Cs2SnI6 (Fm-3m, cubic); DFT-LDA; formation enthalpy -1.57 eV atom⁻¹
InGaO3 (R3c, rhombohedral); MACE-MPA-0+D3(BJ) (machine-learned potential); volume 11.2 Å^3/atom [experimental value: InGaO3 (P63/mmc): volume 11.42 Å³/atom (diffraction)]
MoAl12 (Im-3), neutral Mo-on-Al antisite, 26-atom cell; DFT (PBEsol); average nearest-neighbor outward relaxation at the defect site -0.036 Å; largest displacement of a host atom 0.115 Å
wurtzite MgTe(10-10) surface (P63mc, hexagonal), 11.9 Å film; DFT (PBE); ionisation energy 5.80 eV
Sn2SSe3 (Pm), sheet, 1 layer; HSE06@PBE (remark: doubtful); conduction band minimum below the vacuum level 5.02 eV
GaAlN2 (P3m1, trigonal); HSE06@PBE; computed bandgap 4.22 eV
AlBNP(11-20) surface (P3m1, trigonal), 7.9 Å film; HSE06@PBE; computed bandgap 2.49 eV
LiHg3 (P63/mmc, hexagonal), neutral interstitial hydrogen (H_i), under +1.2% of biaxial strain in the (0001) plane, 24-atom cell, Hg-rich; PBE+D3 (remark: doubtful: it includes the strain energy of another functional's geometry); ΔE_f 1.39 eV
InBP2(11-20) surface (R3m, rhombohedral), 3.6 Å film; PBEsol+D3(BJ); computed bandgap 1.16 eV
Y2Sc3N5(100) surface (C2/m, monoclinic), 14.3 Å film; DFT (PBE); ionisation energy 3.05 eV
GeSn5N8 (Pm, monoclinic); HSE06 hybrid DFT; computed bandgap 1.31 eV
La2CoNi7Zn2 (P-6m2, hexagonal); SCAN (remark: doubtful: it includes the strain energy of another functional's geometry); formation enthalpy -0.25 eV atom⁻¹
2H-AlP(11-20) surface, 7.7 Å film; DFT (PBEsol); avg. NN distance r_NN 2.324 Å; distance between the top and bottom atomic planes of the slab 6.151 Å; shortest interatomic distance d_min 2.302 Å
YGaO3 (R32, rhombohedral); r2SCAN meta-GGA; volume 12.0 Å^3/atom
orthorhombic NaTaO3(001) surface (Pnma, orthorhombic), 8.2 Å film; HSE06 hybrid DFT; ionisation energy 7.30 eV
Zr4VC5 (R-3m, rhombohedral), boron-for-carbon substitution (B_C) (site 2 of 3), 6.67% B; DFT (PBEsol); a 3.244 Å; length of lattice vector c 39.46 Å; ⟨d_NN⟩ (dopant site, 6-fold coordination) 2.365 Å; atomic volume change ΔΩ/Ω_0 0.655 %
HfZrS4 (C2/m, monoclinic), freestanding sheet, 1 layer; PBE+D3(BJ); conduction band minimum below the vacuum level 5.26 eV
ZrO2(100) surface (Pca21, orthorhombic), 10.5 Å film; DFT (PBE); conduction band minimum below the vacuum level 3.73 eV [experimental value: ZrO2 (phase not stated): electron affinity 2.5 eV]
Hf2NbN3 (Immm, orthorhombic); DFT (PBE); density of states N(E) averaged over approximately E_F ± 0.2 eV 0.307 states/eV per atom
HfZrSeS2O3, sheet; DFT (PBE) (remark: doubtful); ionisation energy 5.32 eV
LiBC (P63/mmc); PBE0@PBE; computed bandgap 2.23 eV
Ti4HgPbC2(11-20) surface (P-6m2, hexagonal), 7.8 Å film; DFT (PBE) (remark: doubtful: it includes the strain energy of another functional's geometry); surface energy γ 2.08 J/m^2
GaTe (R3m, rhombohedral), freestanding sheet, 2 layers; DFT-LDA (remark: doubtful); ionisation energy 5.09 eV [experimental value: GaTe (C2/m): ionisation energy 4.95 eV]
rock-salt PbSe (Fm-3m), (001) surface, 18.3 Å film; PET-OMat-S (machine-learned potential); surface energy γ 0.15 J/m^2
In5P2As3(11-20) surface (R3m, rhombohedral), 8.6 Å film; r2SCAN meta-GGA (remark: doubtful: it includes the strain energy of another functional's geometry); surface energy γ 0.60 J/m^2
NiFe(10-10) surface (R-3m, rhombohedral), 3.6 Å film; DFT-LDA; net spin moment 1.77 Bohr magnetons per atom
Mg4AsCl5 (P31m), S substituting for Cl (site 2 of 2), 1 in 15; DFT (PBEsol); a 7.470 Å; length of lattice vector c 5.187 Å; ⟨d_NN⟩ (dopant site, 3-fold coordination) 2.392 Å; atomic volume change ΔΩ/Ω_0 0.716 %
Ga2AlP2Sb (P3m1, trigonal), tin-for-phosphorus substitution (Sn_P) (next to 1 Al and 3 Ga), 1 in 8; DFT (PBE); a 4.082 Å; length of lattice vector c 10.19 Å; ⟨d_NN⟩ (dopant site, 4-fold coordination) 2.592 Å; atomic volume change ΔΩ/Ω_0 2.562 %
RbSmTe2(11-20) surface (R-3m, rhombohedral), 4.6 Å film; CHGNet 0.3.0 (machine-learned potential); surface energy γ 0.30 J/m^2
SnPtSe4 (C2/m, monoclinic), freestanding sheet, 1 layer; rev-vdW-DF2; conduction band minimum below the vacuum level 4.87 eV
W2MoSi6 (Fmmm, orthorhombic), neutral silicon vacancy defect (v_Si) (next to 3 Mo, 5 Si and 2 W), 27-atom cell, from the pure elements; optB88-vdW (remark: doubtful: it includes the strain energy of another functional's geometry); ΔE_f 2.26 eV
Te2GeO6 (P21/c), (010) surface, 6.9 Å film; DFT (PBEsol); computed lowest direct bandgap 2.638 eV